Simulation summary

Calculations on La2CoCuO6 (R-3) with r2SCAN+rVV10 (remark: doubtful) yield a total magnetic moment per atom of 0.20 μ_B/atom.
Calculations on Cr2ZrS4 (C2/m) with HSE yield a total magnetic moment per atom of 0.92 μ_B/atom.
Calculations on the (010) surface of K2VCl3F (Immm) (9.8 Å film) with r²SCAN (remark: not the ground state) yield a total magnetic moment per atom of 0.43 μ_B/atom.
Calculations on the (110) surface of Cr2Mn3Al (P4/mmm) (7.9 Å film) with GGA-PBEsol (remark: doubtful) yield a total magnetic moment per atom of 0.34 μ_B/atom.
Calculations on the (001) surface of MgFeF4 (C2/c) (3.6 Å film) with r2SCAN+rVV10 yield a total magnetic moment per atom of 0.67 μ_B/atom.
Calculations on a (0 0 1)-oriented surface of manganese ditelluride (MnTe2) (Pa-3) (12.6 Å thin film) with GGA-PBEsol yield a total magnetic moment per atom of 0.69 μ_B/atom.
Calculations on Fe8Ir (I4/mmm) with vdW-DF-C09 yield a total magnetic moment per atom of 2.26 μ_B/atom.
With DFT-LDA, we obtain for a 2D sheet of MnGeCl4 (C2/m) (N = 2 layers) a total magnetic moment per atom of 0.83 μ_B/atom.
Calculations on a (1 0 0)-oriented surface of barium cobaltite (BaCoO3) (Cmcm) (8.5 Å thin film) with HSEsol yield a total magnetic moment per atom of 0.60 μ_B/atom.
Calculations on Cu4Pd2Co8NiPt (I4/mmm) with GGA-PBEsol yield a total magnetic moment per atom of 0.94 μ_B/atom.
With PBEsol+SOC, we obtain for UCuAs2 (P4/nmm) a total magnetic moment per atom of 0.42 μ_B/atom. Experiment gives it a net moment of 0.318 μB/atom (by magnetic measurements, on a single crystal).
With HSE, we obtain for the (100) surface of ScCoFeGe2 (I-4m2) (7.7 Å film) a total magnetic moment per atom of 0.80 μ_B/atom.
With r²SCAN, we obtain for a film, in (110) orientation, of Mn2Fe3Co2 (slab thickness of about 11 Å, indexed in the ordered cell, Co atoms nearest the surface replaced with Ni) a total magnetic moment per atom of 2.63 μ_B/atom.
With HSE, we obtain for a film, in (110) orientation, of WRu2Si (slab thickness of about 8 Å, indexed in the ordered cell, Ru atoms nearest the surface replaced with Fe) a total magnetic moment per atom of 0.51 μ_B/atom.
With DFT-LDA, we obtain for Fe5Sn (P2/m) a total magnetic moment per atom of 1.71 μ_B/atom.
With WC, we obtain for CoPt3 (I4/mmm) a total magnetic moment per atom of 0.70 μ_B/atom. Measurements on Co0.25Pt0.75 (Pm-3m) find a saturation moment per atom of 0.7 μB.
Calculations on Zr2ScIr6Co3 (C2/m) with r2SCAN+rVV10 yield a total magnetic moment per atom of 0.59 μ_B/atom.
With GGA-PBEsol, we obtain for a (0 1 0)-oriented surface of copper(II) molybdate-III (P-1) (4.8 Å thin film) (remark: not the ground state; doubtful: two programs disagree under PBEsol) a total magnetic moment per atom of 0.00 μ_B/atom.
Calculations on Fe4Zn3 (I4/mmm) with BEEF-vdW yield a total magnetic moment per atom of 1.19 μ_B/atom.
With r²SCAN, we obtain for a (1 0 0)-oriented surface of HoAu2 (I4/mmm) (3.7 Å thin film) a total magnetic moment per atom of 1.24 μ_B/atom.
With HSE, we obtain for TiTa2Se4 (C2/m) a total magnetic moment per atom of 0.29 μ_B/atom.
Calculations on a (1 1 0)-oriented surface of Fe4Ge (I4/m) (8.7 Å thin film) with HSE12s yield a total magnetic moment per atom of 2.47 μ_B/atom.
Calculations on a film, in (11-20) orientation, of PtFeO2 (film thickness ~8 Å, plane indexed on the ordered lattice) with BEEF-vdW yield a total magnetic moment per atom of 0.43 μ_B/atom.
With HSE12, we obtain for a (1 1 0)-oriented surface of CoNi5 (P4/mmm) (3.5 Å thin film) (remark: doubtful: the run may have ended in a false, metastable or unconverged electronic or spin state) a total magnetic moment per atom of 1.17 μ_B/atom.